{"compound": "WMo3S8", "space_group": "P-6m2", "system": "Re substituting for Mo (site 2 of 2), 1 in 12", "method": "LDA", "remark": "doubtful", "total spin magnetic moment of the cell [μB]": 0.479, "highest spin magnetic moment among all atomic sites [μB]": 0.138}
{"compound": "As₂Br₂ScV", "space_group": "Pm", "system": "freestanding sheet, 2-layer", "method": "PBE+D3(BJ)", "remark": "doubtful", "conduction band minimum below the vacuum level [eV]": 4.95}
{"compound": "HgPbSe₂", "space_group": "R3m", "system": "freestanding sheet, 3-layer", "method": "PBEsol+D3", "remark": "doubtful", "valence band maximum below the vacuum level [eV]": 5.83}
{"compound": "As₂Fe₂Rb", "space_group": "I4/mmm", "method": "PBEsol", "lattice constant a [Å]": 3.693, "cell parameter along the c axis [Å]": 14.52, "observed": "a = 3.872, c = 14.46 Å (tetragonal ThCr2Si2 type, single crystal, 300 K, four-circle X-ray diffraction)"}
{"compound": "PtSi₄TiZr₂", "space_group": "Pm", "method": "PET-OMat-S (machine-learned potential)", "modulus of rigidity (Hill average) [GPa]": 48.63, "VRH Young's modulus [GPa]": 127.4, "Poisson's ratio (Hill)": 0.310}
{"compound": "InAlO3", "space_group": "C2/m", "system": "(100) surface, 12.8 Å film", "method": "r2SCAN", "remark": "doubtful: it includes the strain energy of another functional's geometry", "specific surface energy [J m-2]": 0.59}
{"compound": "1T-tantalum disulphide", "space_group": "P3̄m1", "system": "freestanding sheet, 4-layer", "method": "PBE+D3(BJ)", "cleavage energy [J m-2]": 0.62}
{"compound": "Cd4HgSe5", "space_group": "Imm2", "method": "PBEsol", "remark": "doubtful: the gap is so narrow that the bands may be crossed or inverted", "theoretical energy band gap [eV]": 0.13}